Computed values

According to PBEsol, wurtzite ZnS (space group P6₃mc, hexagonal) (biaxial ε∥ = +1.5%, (10-10) plane) (remark: without LO-TO splitting) has a maximum zone-center phonon frequency (no LO-TO splitting) of 325 cm^-1. When unstrained ZnS (F-43m) is measured, the highest zone-centre phonon is 276.9 cm⁻¹ (inelastic neutron scattering at room temperature).
According to PBE, rhombohedral TiMg₂GeO₆ (space group R3, rhombohedral) (remark: without LO-TO splitting) has a maximum zone-center phonon frequency (no LO-TO splitting) of 679 cm^-1.
According to RPBE, Ag2S (space group Cmcm) (remark: without LO-TO splitting) has a maximum zone-center phonon frequency (no LO-TO splitting) of 282 cm^-1.
According to PBEsol, rhombohedral ZnK₄P₂ (space group R-3m, rhombohedral) (remark: without LO-TO splitting) has a maximum zone-center phonon frequency (no LO-TO splitting) of 414 cm^-1. Experimentally, it has a highest zone-centre phonon of 415 cm⁻¹ (powder, far-infrared absorption).